Computed values

Compound; Symmetry; System; Functional; Remark; Result; expt.
Ti2Au3; C2/m; -; EAM (force field); -; frequency of the lowest Γ-point optical mode (negative values denote imaginary frequencies) 74.68 cm-1; -
SrLaYF8; C2; -; vdW-DF-cx; -; formation energy from the elements -4.3 eV/atom; -
CaAgGa3; I-4m2; -; PBEsol; -; formation energy from the elements -0.4 eV/atom; -
LaNi2Ge2; I4/mmm; -; PBEsol; -; frequency of the lowest Γ-point optical mode (negative values denote imaginary frequencies) 20.83 cm-1; -
CrTiSi3C5; P3m1; +0.5% biaxial strain in the (0001) plane; r²SCAN; -; "a 3.154 Å; cell parameter along the c axis 12.98 Å; mass density 3.626 g/cc; ⟨dNN⟩ 1.913 Å; distance from titanium to the closest atom in its first coordination shell 1.989 Å; longest Ti bond length in the first coordination shell 2.092 Å"; -
TiNbMoZn; P4mm; -3% uniaxial strain along [001]; rVV10; -; "DOS near EF (about ±0.2 eV) 0.840 states/eV per atom; Fermi velocity averaged over the Fermi surface 2.812 10⁵ m/s; energy difference ΔE with respect to the unstrained lattice 8.069 meV per atom; longitudinal stress in uniaxial tension (+) or compression (−) -5.148 GPa"; -
Ca3GaO; Pm-3m; -1.6% biaxial strain in the (001) plane; HSEsol; doubtful: the k-mesh, or the interpolation on it, may be too coarse; "energy difference ΔE with respect to the unstrained lattice 4.812 meV per atom; mean in-plane normal stress in the tension-positive convention -2.130 GPa"; -
V2MnOs2; I4mm; -; HSE06; -; "DOS near EF (about ±0.4 eV) 0.385 states/eV per atom; Γ-point frequency of the computational cell's topmost phonon branch 388.0 cm-1"; -
ordered Mg0.75Hg0.25O; P3m1; -; SevenNet-l3i5+D3(BJ) (machine-learned potential); -; "VRH shear modulus G 30.44 GPa; isotropic Young's modulus in the Voigt–Reuss–Hill (VRH) scheme 83.27 GPa; c11 149.9 GPa; c12 86.63 GPa; c13 70.53 GPa; c33 190.2 GPa"; -
TiRuAl2; F-43m; -; PBEsol; -; average volume per atom 14 A^3/atom; -
YTiBr6; R3; -; PBEsol+SOC; doubtful: it includes the strain energy of another functional's geometry; energy of mixing ΔE_mix (reference states: YBr3 and TiBr3, both in space group R-3) 28.75 meV per atom; -
Sc6As2PSe3; C2/m; -; r²SCAN; -; average volume per atom 20 A^3/atom; -
Mg2Hg4Se3S3; P1; -; HSE06; -; "mass density 6.186 g/cc; ⟨dNN⟩ 2.528 Å; a 7.288 Å; length of lattice vector b 7.289 Å; cell parameter along the c axis 7.299 Å; average bond length from S to its 4 closest atoms 2.530 Å"; -
YAg4Zn2; I4/mmm; -; AM05; -; DOS near EF (about ±0.4 eV) 0.432 states/eV per atom; -
Sc2SSe2; Immm; -; HSE06; -; computed band gap 1.3 eV; -
PdAgO2; Pmmm; -1% biaxial strain in the (001) plane; LDA; -; "DOS near EF (about ±0.2 eV) 0.462 states/eV per atom; Fermi velocity averaged over the Fermi surface 3.169 10⁵ m/s"; -
VF3; Pm-3m; -; r²SCAN; -; computed band gap 0.0 eV; -
Ca2MgPd2; Immm; -; HSEsol; -; computed band gap 0.0 eV; -
Pb4SnTe5; R-3m; -; r²SCAN; -; average volume per atom 34 A^3/atom; -
Mg4BiAsN6; Cm; on the lattice of Mg4BiSbN6; PBEsol; doubtful; εs 12; -
WHf2S2Se4; C2; -; BEEF-vdW; -; DOS near EF (about ±0.2 eV) 0.656 states/eV per atom; -
ilmenite-type ZnSnO3; -; +1.2% uniaxial strain along [0001]; HISS; -; "computed Eg (direct) 4.710 eV; energy difference ΔE with respect to the unstrained lattice 1.011 meV per atom; longitudinal stress in uniaxial tension (+) or compression (−) 2.396 GPa"; unstrained ZnSnO3 (R-3): optical gap = 3.7 eV (at an unstated temperature, by optical absorption)
Rb2ThBr2I4; C2/m; -; PBEsol; doubtful; direction-averaged hole mass mh (harmonic mean) 1.221 mₑ; -
stannite Cu2HgGeTe4; -; -; HSE06; -; computed band gap 0.4 eV; -
V2Co3; I4/mmm; -; r²SCAN; -; "a 2.539 Å; cell parameter along the c axis 17.74 Å; mass density 8.092 g/cc; ⟨dNN⟩ 2.463 Å"; -
MgGeP2; I-42d; -; r²SCAN; -; "VRH shear modulus G 35.73 GPa; isotropic Young's modulus in the Voigt–Reuss–Hill (VRH) scheme 92.04 GPa; c11 113.8 GPa; c12 51.46 GPa; c13 59.03 GPa"; -
CdBe3S3Se; Pmm2; -; HLE17; -; direction-averaged hole mass mh (harmonic mean) 0.670 mₑ; -
LaAg2InO4; P-3m1; -; LDA; doubtful; direction-averaged hole mass mh (harmonic mean) 2.383 mₑ; -
ordered Mg0.75Hg0.25Te; P-43m; at 6 GPa; r²SCAN; -; computed Eg (direct) 1.734 eV; -
MoCl6; P-31m; at 2 GPa; LDA; without LO-TO splitting; ω_max(Γ) 411 cm-1; -
ordered SrS0.5Se0.5; R3m; -; PBEsol; without LO-TO splitting; ω_max(Γ) 222 cm-1; -
wurtzite CdTe; P6_3mc; +4.5% shear strain between [11-20] and [1-100]; HSE06; -; computed band gap 1.4 eV; CdTe (P63mc): band gap = 1.47 eV (film, UV-Vis absorption)